First-principles data

Q: What does PBE give for VTl2RbS4 [I-42m]?
A: The calculated E_g^dir is 1.97 eV.

Task: estimate the r2SCAN+U+rVV10 result for SnVCl8 [P2/m].
Answer: ΔH_f -1.15 eV/atom

Q: What does PBE give for AgCrP2S6 [P2/c]?
A: The largest atomic magnetic moment is 2.55 μ_B, the net magnetization is 0.00 T and the ferromagnetic stabilization energy relative to the lowest competing magnetic order is -53 meV per magnetic atom.

Task: estimate the r2SCAN result for CrLiO4 [Cmcm].
Answer: largest atomic magnetic moment 0.45 μ_B, net magnetization 0.15 T and ferromagnetic stabilization energy relative to the lowest competing magnetic order 2 meV per magnetic atom

Q: What does r2SCAN give for ZnPt(CN)4 [P4/nmm]?
A: The total magnetic moment per atom is 0.00 Bohr magnetons per atom.

Task: estimate the HSE06 result for TiCu2K2S4 [P4_2/mcm].
Answer: calculated energy band gap 2.59 eV
When it is measured, the band gap is 2.04 eV (optical absorption).

Q: What does PBE give for U3N2Po2 [I4/mmm]?
A: The largest atomic magnetic moment is 3.05 μ_B, the net magnetization is 0.58 T, the abs(P(E_F)) is 97 % and the ferromagnetic stabilization energy relative to the lowest competing magnetic order is 75 meV per magnetic atom.

Task: estimate the r2SCAN result for AlRe3 [Fm-3m].
Answer: total magnetic moment per atom 0.00 Bohr magnetons per atom